Computed values

PBEsol gives Nb6InPb (Pm-3, #200) (biaxial ε_∥ = +3%, (001) plane) a density of 9.605 g/cm³, a mean distance to the nearest neighbour of 2.677 Å, a shortest distance from In to its first shell of neighbours of 2.932 Å, a longest distance from In to its first shell of neighbours of 3.007 Å and a strain normal to the (001) plane of -2.423 %. PBE predicts that ordered Sc0.5Al0.5N (Cm, #8) has a density of 3.363 g/cm³, a mean distance to the nearest neighbour of 1.956 Å, a lattice constant a of 9.922 Å, a lattice constant b of 6.774 Å, a lattice constant c of 7.675 Å and a β of the conventional cell of 130.1 °. PBEsol predicts that Ta2Nb5C7 (C2/m) (C2/m order with 48% unlike pairs) has a density of 9.823 g/cm³, a mean distance to the nearest neighbour of 2.218 Å, a lattice constant a of 10.43 Å, a lattice constant b of 3.141 Å, a lattice constant c of 9.441 Å and a β of the conventional cell of 95.67 °. rVV10 predicts that ordered WS1.5Te0.5 (P3m1, #156) has a density of 8.046 g/cm³, a mean distance to the nearest neighbour of 2.502 Å, a lattice constant a of 3.302 Å, a lattice constant c of 12.93 Å and a mean distance from the W site to its 6 nearest neighbours of 2.527 Å. PBEsol gives YSc3AlInP6 (Pmm2, #25) a density of 4.005 g/cm³, a mean distance to the nearest neighbour of 2.631 Å, a lattice constant a of 3.774 Å, a lattice constant b of 5.377 Å, a lattice constant c of 11.27 Å and a mean distance from the P site to its 6 nearest neighbours of 2.672 Å. PBE+D3(BJ) predicts that TaSnS3Se (P3m1, #156) has a density of 6.147 g/cm³, a mean distance to the nearest neighbour of 2.540 Å, a lattice constant a of 3.532 Å, a lattice constant c of 11.87 Å and a mean distance from the Ta site to its 6 nearest neighbours of 2.557 Å. PBEsol gives AlAg (R-3m, #166) a density of 6.914 g/cm³, a mean distance to the nearest neighbour of 2.768 Å, a lattice constant a of 2.918 Å, a lattice constant c of 13.18 Å and a mean distance from the Ag site to its 12 nearest neighbours of 2.843 Å. PBE predicts that La2PN (P4/mmm, #123) has a density of 5.694 g/cm³, a mean distance to the nearest neighbour of 2.862 Å, a lattice constant a of 4.047 Å, a lattice constant c of 5.747 Å and a mean distance from the La site to its 6 nearest neighbours of 2.866 Å. PBEsol predicts that Ni4Cu3In7 (P3m1, #156) (at 5 gigapascals) (remark: doubtful) has a density of 8.702 g/cm³, a mean distance to the nearest neighbour of 2.604 Å, a shortest distance from In to its first shell of neighbours of 2.580 Å, a longest distance from In to its first shell of neighbours of 3.385 Å and a change in volume of -11.77 %. PBEsol gives ZrSiC2 (P3m1, #156) (P3m1 chemical order, 38% hetero-pairs) a density of 4.510 g/cm³, a mean distance to the nearest neighbour of 1.970 Å, a lattice constant a of 3.322 Å and a lattice constant c of 22.09 Å. PBEsol gives IrCo7 (Fmmm) a density of 11.39 g/cm³, a mean distance to the nearest neighbour of 2.446 Å, a lattice constant a of 5.003 Å, a lattice constant b of 7.067 Å, a lattice constant c of 9.973 Å and a mean distance from the Ir site to its 12 nearest neighbours of 2.515 Å. PBE gives YLuO3 (R32) a density of 7.194 g/cm³, a mean distance to the nearest neighbour of 2.224 Å, a lattice constant a of 5.746 Å, a lattice constant c of 15.11 Å and a mean distance from the Y site to its 6 nearest neighbours of 2.300 Å. PBE predicts that InAlO3 (R32, #155) has a density of 5.777 g/cm³, a mean distance to the nearest neighbour of 1.991 Å, a lattice constant a of 5.240 Å, a lattice constant c of 13.76 Å and a mean distance from the Al site to its 6 nearest neighbours of 1.972 Å. PBEsol predicts that Sr2Pt5Mg5 (Amm2) has a density of 8.831 g/cm³, a mean distance to the nearest neighbour of 2.720 Å, a lattice constant a of 9.187 Å, a lattice constant b of 5.719 Å, a lattice constant c of 9.106 Å and a mean distance from the Mg site to its first shell of neighbours of 2.883 Å. As measured, unstrained Pd (Fm-3m) has a density of 12 g/cm³ (at STP). r2SCAN gives face-centered cubic palladium (biaxial ε_∥ = -3%, (001) plane) a density of 12.00 g/cm³, a mean distance to the nearest neighbour of 2.681 Å, a shortest distance from Pd to its first shell of neighbours of 2.681 Å, a longest distance from Pd to its first shell of neighbours of 2.792 Å and a strain normal to the (001) plane of 4.858 %. rev-vdW-DF2 predicts that GaB3N2Sb2 (P3m1, #156) has a density of 6.114 g/cm³, a mean distance to the nearest neighbour of 1.962 Å, a lattice constant a of 3.019 Å, a lattice constant c of 12.86 Å and a mean distance from the Sb site to its 3 nearest neighbours of 2.903 Å. PBE predicts that Mn3Pd3AsP2 (P-62m) has a density of 7.650 g/cm³, a mean distance to the nearest neighbour of 2.489 Å, a lattice constant a of 6.480 Å, a lattice constant c of 3.707 Å and a mean distance from the Pd site to its 12 nearest neighbours of 2.792 Å. PBE predicts that Cd2Zn2S3Se (P3m1) has a density of 4.598 g/cm³, a mean distance to the nearest neighbour of 2.461 Å, a lattice constant a of 4.066 Å, a lattice constant c of 13.39 Å and a mean distance from the Cd site to its 4 nearest neighbours of 2.542 Å. PBEsol predicts that Pt3Li (Pm-3m, #221) has a density of 17.55 g/cm³, a mean distance to the nearest neighbour of 2.706 Å, a lattice constant a of 3.827 Å and a mean distance from the Li site to its 12 nearest neighbours of 2.706 Å. PBE+D3(BJ) predicts that ordered Ga2Se1.5Te1.5 (P2/m, #10) has a density of 6.182 g/cm³, a mean distance to the nearest neighbour of 2.606 Å, a lattice constant a of 6.755 Å, a lattice constant b of 3.746 Å, a lattice constant c of 9.538 Å and a β of the conventional cell of 90.45 °. PBEsol predicts that InSbPAs (Pmm2) has a density of 6.356 g/cm³, a mean distance to the nearest neighbour of 2.706 Å, a lattice constant a of 3.959 Å, a lattice constant b of 5.556 Å, a lattice constant c of 4.067 Å and a mean distance from the Sb site to its 4 nearest neighbours of 2.736 Å. PBE predicts that Hg4SSeTe2 (R3m, #160) has a density of 7.399 g/cm³, a mean distance to the nearest neighbour of 2.725 Å, a lattice constant a of 4.526 Å and a mean distance from the Hg site to its 4 nearest neighbours of 2.775 Å. In experiments on IrSi (Pnma), the density is 13.067 g/cm³ (MnP type, X-ray density) and a = 5.546 Å (powder, on the paper's own axes). PBEsol gives MnP-type iridium monosilicide (Pnma, #62) a density of 13.04 g/cm³, a mean distance to the nearest neighbour of 2.412 Å, a lattice constant a of 5.540 Å, a lattice constant b of 3.221 Å, a lattice constant c of 6.287 Å and a mean distance from the Ir site to its 10 nearest neighbours of 2.651 Å. PBE+D3(BJ) predicts that ordered Zr0.5Ti0.5Se2 (P-3m1, #164) has a density of 5.633 g/cm³, a mean distance to the nearest neighbour of 2.617 Å, a lattice constant a of 3.616 Å, a lattice constant c of 11.84 Å and a mean distance from the Se site to its 3 nearest neighbours of 2.617 Å.